Experiment gives Sr2ErRuO6 (P21/c) an ordered moment of 4.59 μB (for Er, at 4.2 K, by neutron diffraction). We ran GGA-PBE on double perovskite Sr$_2$ErRuO$_6$ (remark: 4f moments left out) and found that its largest atomic moment is 1.48 μB, its magnetisation is 0.00 T and its lead of parallel spins over the best other order is -62 meV per magnetic atom.
When RbPbF$_3$ (R-3) is calculated with HSE06, the net moment is 0.00 μB/atom.
We ran GGA-PBE on Pu$_2$MgRu (I4/mmm) and found that its largest atomic moment is 4.95 μB, its magnetisation is 0.00 T, its size of the spin polarisation at Fermi level is 0.0 % and its lead of parallel spins over the best other order is -4 meV per magnetic atom.
When BaCeAc3O7 (R3m) is calculated with r²SCAN, the net moment is 0.00 μB/atom.
When TlMoCl$_6$ (P-31m) is calculated with r²SCAN+U+rVV10, the net moment is 0.00 μB/atom.
We ran r²SCAN on CsLiSi2 (Fd-3m) and found that its energy of formation is -0.17 eV/atom.
When MgV$_2$Cl$_6$ (R3) is calculated with r²SCAN+U, the largest atomic moment is 2.53 μB, the magnetisation is 0.36 T and the lead of parallel spins over the best other order is 1.4 meV per magnetic atom.
We ran HSE06 on LiYS2 (Cm) and found that its calculated least direct gap is 1.86 eV.
As measured, CoCl2(H2O)2 (C2/m) has a formation enthalpy of -220.6 kcal/mol (298.15 K). When CoCl2·2H2O (Immm) is calculated with r²SCAN, the energy of formation is -1.02 eV/atom.
When CaFe$_7$O$_{12}$ (Immm) is calculated with r²SCAN+U, the density is 4.99 g/cm³ and the energy above competing phases is 130 meV/atom.
We ran PBEsol against the same mixture on Li7Rh (Pmna) (compare: mixture) and found that its energy in PBEsol above the mixture of its competing phases is 33 meV per atom.
When RbYMnTe$_3$ (Cmcm) is calculated with r²SCAN linear response, mean field, the mean-field Néel temperature by linear response is 194 K.
We ran r²SCAN on Cu$_3$ZnO$_4$(AsO$_4$) (R3m) and found that its largest atomic moment is 0.94 μB, its magnetisation is 0.00 T and its lead of parallel spins over the best other order is -30 meV per magnetic atom.
When RaSnSe$_2$S (Pnma) is calculated with r²SCAN+rVV10, the volume is 28.2 Å³/atom.
When LuMoF$_5$ (P4/m) is calculated with r²SCAN+U, the energy of formation is -3.39 eV/atom.
We ran r²SCAN on K5Nb(CN)8 (I-4) and found that its energy of formation is -0.33 eV/atom.